Calculated properties

formula, space group, system, method, volume [Å3/atom], expt.
Ba2IrCu, Amm2, -, AM05, 28.6, -
PtAlO4, Cmmm, -, rSCAN, 9.9, -
WRu3, "Pmmn, orthorhombic", -, MACE-MPA-0 (machine-learned potential), 14.5, -
hcp indium, "P6_3/mmc, hexagonal", -, TM, 25.1, In (I4/mmm): volume 26.14 Å³/atom (diffraction)
rock-salt lead selenide, "Fm-3m, cubic", -, PET-MAD-S 1.6 (machine-learned potential), 29.6, volume 28.71 Å³/atom (diffraction)
Cd3Ga3Sb3Se2S, "Cm, monoclinic", -, HSE, 28.4, -
ordered Cd0.5Hg0.5Se, "Cm, monoclinic", biaxially strained by -0.75% in the (001) plane, GGA-PBEsol, 28.3, -
Ir4Ni, "I4/m, tetragonal", -, PET-OMat-S (machine-learned potential), 13.9, -
Pb3CdSSe3, "Imm2, orthorhombic", biaxially strained by -1% in the (001) plane, rVV10, 27.8, -
Mg6La4LiAg, "Fmm2, orthorhombic", -, HSEsol, 26.7, -
BaMgPH, P63mc, -, r²SCAN+D3(BJ), 22.7, -
IrCu2Al, "I4/mmm, tetragonal", -, DFT-LDA, 12.4, -